First-principles data

1. orthorhombic AlV6W in #38: r²SCAN hydrostatic bulk modulus 189 GPa
2. trigonal GaGeHSr in #156: r²SCAN hydrostatic bulk modulus 50.3 GPa
3. pyrochlore iridate Eu2Ir2O7: r²SCAN hydrostatic bulk modulus 195 GPa
4. orthorhombic silicon dioxide (SiO2) in #21: r²SCAN hydrostatic bulk modulus 18.8 GPa; vs experimental value: SiO2 (amorphous, fused silica): bulk modulus = 38 GPa
5. monoclinic zirconium titanate (ZrTiO4) in #14: r²SCAN hydrostatic bulk modulus 213 GPa; vs experimental value: ZrTiO4 (columbite-type (alpha-PbO2), disordered cations, Pbcn): bulk modulus = 144 GPa (ceramic, 300 K, high-pressure x-ray diffraction)
6. cubic bismuth zirconate (Bi2Zr2O7) in #227: r²SCAN hydrostatic bulk modulus 166 GPa
7. CaCu2F8 in I422: r²SCAN hydrostatic bulk modulus 38.8 GPa
8. orthorhombic Bi2GeO5 in #62: r²SCAN hydrostatic bulk modulus 42.7 GPa